First-principles data

formula & space group & method & E$_f$ [eV per atom] & lab value \\
\hline
pseudobrookite-type MgTi$_2$O$_5$ & - & SevenNet-0 (machine-learned potential) & -3.0 & formation enthalpy = -2509 kJ/mol (298 K, NIST-JANAF thermochemical tables) \\
Mg$_6$Y$_6$Rh$_2$Ag$_2$ZnAu & P$\bar{6}$ & PBEsol & -0.5 & - \\